## Bi2Te3 (R-3m)
PBE+D3(BJ) results
volume: 34 Å³/atom
experiment: volume 33.87 Å³/atom (diffraction)

## CaZrPt6 (P4/mmm), neutral Pt vacancy (next to 8 Pt and 4 Zr), 32-atom cell, from the pure elements
PET-OMat-S (machine-learned potential) results
formation energy: 1.8 eV

## Hf₃ZrO₈ (Pmm2, no. 25), hafnium-site niobium (Nb_Hf) (site 2 of 2), 1 in 6
PBE results
net spin moment of the cell: 1 μB
largest spin moment on one atom: 0.740 μB

## Cd₄SnSiO₈ (F4̄3m, no. 216)
PBEsol results
transverse speed of sound in a polycrystal: 2.414 km/s
elastic Debye temperature: 346.4 K

## Rh₂CuAl (Pmm2, no. 25)
RPBE results
density of states within about 0.4 eV of the Fermi level: 0.855 states/eV per atom

## In₂SeS (R3m, no. 160)
r2SCAN+D3(BJ) results
volume: 28 Å³/atom

## BiSbSeTe₂ (R3m, no. 160), two-dimensional structure, 1 layer
PBEsol+D3 results
calculated smallest direct gap: 1.033 eV

## Mg₂SO (P4/mmm, no. 123)
PBE results
volume: 14 Å³/atom